Calculated properties

formula	symmetry	system	method	remark	result	expt.
tetragonal ordered Hf0.2Ti0.8N	I4/mmm	-	r2SCAN	-	lattice parameter a 3.045 Å; lattice parameter c 21.56 Å; ρ_calc 7.309 g/cm3; average distance from each atom to its closest neighbor 2.100 Å	-
YCrO3	Pnma	+1.6% uniaxial strain along [100]	r2SCAN	not the ground state	lattice parameter a 5.637 Å; unit-cell edge length b 7.525 Å; lattice parameter c 5.210 Å; ρ_calc 5.678 g/cm3; average distance from each atom to its closest neighbor 2.038 Å; shortest Y–X distance (X in the first shell) 2.230 Å	YCrO3 (orthorhombic distorted perovskite, Pnma): a = 5.512, b = 7.535, c = 5.246 Å (ceramic, 300 K, Pnma setting, powder XRD, on the paper's own axes); unstrained YCrO3 (Pnma): density = 5780 kg/m³
RuCo6	C2/m	+1% biaxial strain in the (100) plane	PBEsol	-	lattice parameter a 7.805 Å; unit-cell edge length b 3.537 Å; lattice parameter c 5.609 Å; ρ_calc 9.862 g/cm3; average distance from each atom to its closest neighbor 2.445 Å; shortest Co–X distance (X in the first shell) 2.427 Å	-
tetragonal Pu3Al	P4mm	+3.6% isotropic strain within the (001) plane	PBEsol	-	lattice parameter a 4.725 Å; lattice parameter c 3.526 Å; ρ_calc 16.01 g/cm3; average distance from each atom to its closest neighbor 2.670 Å; shortest Al–X distance (X in the first shell) 2.921 Å; largest Al–ligand distance in the first coordination shell 3.407 Å	unstrained Pu3Al (SrPb3 type, P4/mmm): density = 13.45 g/cm³ (X-ray diffraction)
1T-HfTe2	P-3m1	-1.2% isotropic strain within the (0001) plane	r²SCAN+D3(BJ)	-	lattice parameter a 3.918 Å; lattice parameter c 6.803 Å; ρ_calc 7.964 g/cm3; average distance from each atom to its closest neighbor 2.868 Å; shortest Hf–X distance (X in the first shell) 2.868 Å; largest Hf–ligand distance in the first coordination shell 2.868 Å	unstrained HfTe2 (octahedral, P-3m1): a = 3.949, c = 6.651 Å (metal-rich sample)
trigonal NiCu2	P-3m1	-	r2SCAN	-	lattice parameter a 2.497 Å; lattice parameter c 6.144 Å; ρ_calc 9.300 g/cm3; average distance from each atom to its closest neighbor 2.490 Å	-
K2HgSiTe4	I-42m	-	HSE06	-	lattice parameter a 8.664 Å; lattice parameter c 7.273 Å; ρ_calc 4.972 g/cm3; average distance from each atom to its closest neighbor 2.845 Å; shortest K–X distance (X in the first shell) 3.600 Å; largest K–ligand distance in the first coordination shell 3.850 Å	-
AlCrRh4Ga2	P4/mmm	at 12 GPa	PBEsol	-	lattice parameter a 4.150 Å; lattice parameter c 5.879 Å; ρ_calc 10.33 g/cm3; average distance from each atom to its closest neighbor 2.538 Å; shortest Al–X distance (X in the first shell) 2.533 Å; largest Al–ligand distance in the first coordination shell 2.533 Å	-
Mg2CdZn4O7	R3m	-1.5% uniaxial strain along [0001]	r2SCAN	-	lattice parameter a 3.276 Å; lattice parameter c 55.83 Å; ρ_calc 5.132 g/cm3; average distance from each atom to its closest neighbor 1.972 Å; shortest O–X distance (X in the first shell) 1.940 Å; largest O–ligand distance in the first coordination shell 2.202 Å	-
triclinic MgGa2Se3Te	P1	P1 ordering, 50% unlike pairs	HSE06	-	lattice parameter a 5.839 Å; unit-cell edge length b 5.948 Å; lattice parameter c 6.821 Å; ρ_calc 4.570 g/cm3; average distance from each atom to its closest neighbor 2.477 Å	-
NaInAs	C2/m	-	r2SCAN	-	lattice parameter a 10.96 Å; unit-cell edge length b 4.127 Å; lattice parameter c 7.654 Å; ρ_calc 4.687 g/cm3; average distance from each atom to its closest neighbor 2.812 Å; interaxial angle β in the conventional cell 119.5 degrees	-
trigonal Hg5ZnSe5Te	P3	+3% isotropic strain within the (0001) plane	r2SCAN	-	lattice parameter a 7.765 Å; lattice parameter c 6.982 Å; ρ_calc 7.245 g/cm3; average distance from each atom to its closest neighbor 2.637 Å; shortest Zn–X distance (X in the first shell) 2.493 Å; largest Zn–ligand distance in the first coordination shell 2.524 Å	-
trigonal ordered AgCl0.5I0.5	P3m1	+1% [11-20] uniaxial strain	PBEsol	-	lattice parameter a 4.381 Å; lattice parameter c 7.037 Å; ρ_calc 5.328 g/cm3; average distance from each atom to its closest neighbor 2.618 Å; shortest Ag–X distance (X in the first shell) 2.551 Å; largest Ag–ligand distance in the first coordination shell 2.780 Å	-
orthorhombic Au2CuAgIn4Te8	Amm2	+2% isotropic strain within the (001) plane	r2SCAN	-	lattice parameter a 9.205 Å; unit-cell edge length b 9.221 Å; lattice parameter c 12.47 Å; ρ_calc 6.415 g/cm3; average distance from each atom to its closest neighbor 2.729 Å; shortest Ag–X distance (X in the first shell) 2.766 Å	-
La2SnBr2	R-3m	+2% biaxial strain in the (0001) plane	HSE06+D3	-	lattice parameter a 4.639 Å; lattice parameter c 29.82 Å; ρ_calc 4.987 g/cm3; average distance from each atom to its closest neighbor 3.148 Å; shortest La–X distance (X in the first shell) 3.130 Å; largest La–ligand distance in the first coordination shell 3.222 Å	-
orthorhombic Pt5Ga3	Pbam	-2% [001] uniaxial strain	r2SCAN	-	lattice parameter a 5.576 Å; unit-cell edge length b 11.03 Å; lattice parameter c 3.866 Å; ρ_calc 16.55 g/cm3; average distance from each atom to its closest neighbor 2.576 Å; shortest Ga–X distance (X in the first shell) 2.552 Å	-
CoPt2Pd2	I4/mmm	-	r2SCAN	-	lattice parameter a 2.722 Å; lattice parameter c 19.45 Å; ρ_calc 15.25 g/cm3; average distance from each atom to its closest neighbor 2.665 Å	-
monoclinic Ga2Al4N3As3	Cm	+2% [010] uniaxial strain	r2SCAN	-	lattice parameter a 18.50 Å; unit-cell edge length b 3.604 Å; lattice parameter c 6.117 Å; ρ_calc 4.411 g/cm3; average distance from each atom to its closest neighbor 2.063 Å; shortest As–X distance (X in the first shell) 2.307 Å	-
tetragonal Pd4CuAgSn2	P4/nmm	at a pressure of 4 GPa	r2SCAN	-	lattice parameter a 4.413 Å; lattice parameter c 12.91 Å; ρ_calc 11.02 g/cm3; average distance from each atom to its closest neighbor 2.716 Å; shortest Pd–X distance (X in the first shell) 2.679 Å; largest Pd–ligand distance in the first coordination shell 3.375 Å	-
stannite Cu2CdSiTe4	-	+2.4% isotropic strain within the (110) plane	HSE06	-	lattice parameter a 6.184 Å; lattice parameter c 12.19 Å; ρ_calc 5.548 g/cm3; average distance from each atom to its closest neighbor 2.608 Å; shortest Cd–X distance (X in the first shell) 2.851 Å; largest Cd–ligand distance in the first coordination shell 2.895 Å	unstrained Cu2CdSiTe4 (tetragonal, I-42m): a = 6.12, c = 11.79 Å, density = 5.8811 g/cm³ (calculated from X-ray cell)
SnMoS4	Pmma	-	rev-vdW-DF2	-	lattice parameter a 10.74 Å; unit-cell edge length b 3.400 Å; lattice parameter c 6.567 Å; ρ_calc 4.747 g/cm3; average distance from each atom to its closest neighbor 2.444 Å; shortest S–X distance (X in the first shell) 2.362 Å	-
orthorhombic Mo3PtB4	Pmmm	-	r2SCAN	-	lattice parameter a 3.068 Å; unit-cell edge length b 3.192 Å; lattice parameter c 8.510 Å; ρ_calc 10.48 g/cm3; average distance from each atom to its closest neighbor 2.069 Å; shortest Pt–X distance (X in the first shell) 2.374 Å	-
hexagonal Hf3Zr3PdSb2	P-62m	+3% isotropic strain within the (0001) plane	r2SCAN	-	lattice parameter a 8.019 Å; lattice parameter c 3.593 Å; ρ_calc 9.618 g/cm3; average distance from each atom to its closest neighbor 2.878 Å; shortest Zr–X distance (X in the first shell) 3.028 Å; largest Zr–ligand distance in the first coordination shell 3.593 Å	-
Ti3MoSi4	Pm	-3% biaxial strain in the (001) plane	r2SCAN	-	lattice parameter a 4.807 Å; unit-cell edge length b 3.542 Å; lattice parameter c 6.619 Å; ρ_calc 5.184 g/cm3; average distance from each atom to its closest neighbor 2.415 Å; shortest Ti–X distance (X in the first shell) 2.475 Å	-